At the DFT-LDA level, NiCu2Sn2 in P-6m2 (+3.6% shear strain between [1-100] and [0001]) shows a near-Fermi-level density of states (DOS, window half-width ≈ 0.2 eV) of 0.289 states/eV per atom, an E(ε) − E(0) of 3.512 meV atom⁻¹ and a τ_shear of 1.922 GPa. At the DFT (PBEsol) level, AgAlSTe in I2₁2₁2₁, No. 24 shows a hole effective mass mh* harmonically averaged over directions of 0.472 m_e. At the DFT (PBEsol) level, SrLa2SnO6 in R3 shows a theoretical band gap of 3.43 eV. At the DFT (PBEsol) level, SrY2O4 in Fd-3m shows a C44 of 56.54 GPa, a ν (Hill average) of 0.342, a longitudinal wave velocity of the polycrystalline aggregate of 5.991 km/s, an aggregate shear-wave velocity VS of 2.934 km/s and a ΘD (elastic) of 386.4 K. As measured, SrY2O4 (Pnma) has a longitudinal speed of sound of 6.175 km/s (polycrystal, 99% dense, ultrasonic pulse-echo), a transverse speed of sound of 3.479 km/s (polycrystal, 99% dense, ultrasonic pulse-echo) and a Debye temperature of 471 K (polycrystal, from elastic constants, from room-temperature sound velocities, ultrasonic pulse-echo). At the r2SCAN+SOC level, Hf₃As₄ in I-43d, No. 220 shows a near-Fermi-level density of states (DOS, window half-width ≈ 0.4 eV) of 0.161 states/eV per atom. At the PET-OMat-S (machine-learned potential) level, Sc₂PN in P4/mmm, No. 123 (remark: without LO-TO splitting) shows a maximum zone-center phonon frequency (no LO-TO splitting) of 420 cm-1. At the HSE06 hybrid DFT level, TaRu₂Pt in I-4m2, No. 119 shows a lowest optical-branch frequency at the BZ center (negative for an imaginary mode) of 132.5 cm-1. According to DFT (PBEsol), alpha-quartz SiO2 in P3221 (+1% uniaxial strain along [0001]) (remark: without LO-TO splitting) has a maximum zone-center phonon frequency (no LO-TO splitting) of 1137 cm-1. As measured, unstrained SiO2 (P3221) has a highest zone-centre phonon of 1157 cm⁻¹ (1.5 K, infrared reflectivity fit). At the r2SCAN+SOC level, TiPd₇ in Fm-3m, No. 225 shows a near-Fermi-level density of states (DOS, window half-width ≈ 0.2 eV) of 0.990 states/eV per atom. According to DFT (PBEsol), Ra₂TeF₂ in I4/mmm, No. 139 has an atomic volume of 28.0 Å³ per atom. At the MACE-MPA-0 (machine-learned potential) level, Cs₂TlTaSe₄ in I-42m, No. 121 shows an enthalpy of formation of -0.98 eV per atom. At the DFT-LDA level, Cd6SeTe5 in R3 shows an enthalpy of formation of -0.39 eV per atom. According to DFT (PBEsol), La2GaTe in R-3m has an atomic volume of 31.3 Å³ per atom. At the MACE-MPA-0 (machine-learned potential) level, In₃GaSb₂As₆ in P3m1, No. 156 (lattice fixed to that of In₃GaAl₂As₆) shows a lowest optical-branch frequency at the BZ center (negative for an imaginary mode) of -45.75 cm-1. According to r2SCAN+SOC, InGa5P3Sb3 in P3m1 has an enthalpy of formation of -0.24 eV per atom. At the PBEsol+U level, HfSiO₄ in P4/nbm, No. 125 shows a theoretical min. direct gap of 3.896 eV. At the DFT (PBEsol) level, NbVP in P-62m shows a near-Fermi-level density of states (DOS, window half-width ≈ 0.2 eV) of 0.517 states/eV per atom, a VRH shear modulus G of 124.8 GPa, a Young's modulus (Voigt–Reuss–Hill average) of 317.9 GPa, a C11 of 387.1 GPa, a C12 of 160.9 GPa and a C13 of 164.4 GPa. At the r2SCAN meta-GGA level, Ti₃MoIr₂ in Cmmm, No. 65 shows a λep of 0.264 and an electron MFP at room temperature of 13.60 nm. At the PET-OMAD-S (machine-learned potential) level, BaAs₂P in C2/m, No. 12 shows an atomic volume of 26.1 Å³ per atom. According to AM05, PtCuPSe₂ in Cmc2₁, No. 36 (lattice fixed to that of PtCuPS₂) has a theoretical band gap of 0.00 eV. At the rMS-RPBEl level, V₂CuSi in P4/mmm, No. 123 shows an atomic volume of 12.5 Å³ per atom. At the HSE06 hybrid DFT level, PbMoF₆ in R-3, No. 148 shows an enthalpy of formation of -2.57 eV per atom. According to HSE06 hybrid DFT, SrCaS₂ in R-3m, No. 166 has a theoretical min. direct gap of 4.111 eV. According to vdW-DF-cx, TiAuIn₂ in P4/mmm, No. 123 has an enthalpy of formation of -0.26 eV per atom.